Computed values

- tetragonal Hf5AlRh4 in P4/mmm, no. 123, at 6 GPa: DFT (PBEsol) cell volume per atom 16.6 Å^3/atom
- tetragonal Cr3CoAl4 in P4/mmm, no. 123: DFT (PBEsol) cell volume per atom 13.0 Å^3/atom
- tetragonal UPd2Ge2 in I4/mmm, no. 139: DFT (PBEsol) (remark: not the ground state) cell volume per atom 17.5 Å^3/atom
- tetragonal Fe3Pt4Si in I4/mmm, no. 139: r2SCAN meta-GGA cell volume per atom 13.8 Å^3/atom
- monoclinic Sc4SSe5 in C2/m, no. 12, +2.4% uniaxial strain along [100]: r2SCAN meta-GGA cell volume per atom 24.1 Å^3/atom
- tetragonal Pd5PbP in P4/mmm, no. 123: MS2 cell volume per atom 15.8 Å^3/atom
- C15 NbCr2 in Fd-3m, at 1.5 GPa: PET-OMAD-S (machine-learned potential) cell volume per atom 13.4 Å^3/atom [expt.: NbCr2 (Fd-3m) at ambient pressure: volume = 14.13 Å³/atom (diffraction)]
- rhombohedral VNi2Si3 in R3m, no. 160: r2SCAN meta-GGA cell volume per atom 13.2 Å^3/atom
- monoclinic GaNbO4 in C2/m, no. 12: r2SCAN meta-GGA cell volume per atom 12.5 Å^3/atom [expt.: GaNbO4 (C2): volume = 12.59 Å³/atom (diffraction)]
- trigonal InGa3B4Se8 in P3m1, no. 156: HSE06+D3 cell volume per atom 20.7 Å^3/atom
- tetragonal RbBaTeF in P4/nmm, no. 129: DFT (PBEsol) cell volume per atom 31.3 Å^3/atom
- Cs2NaNbOF5 in I4mm, -1% uniaxial strain along [110]: SevenNet-0 (machine-learned potential) cell volume per atom 18.1 Å^3/atom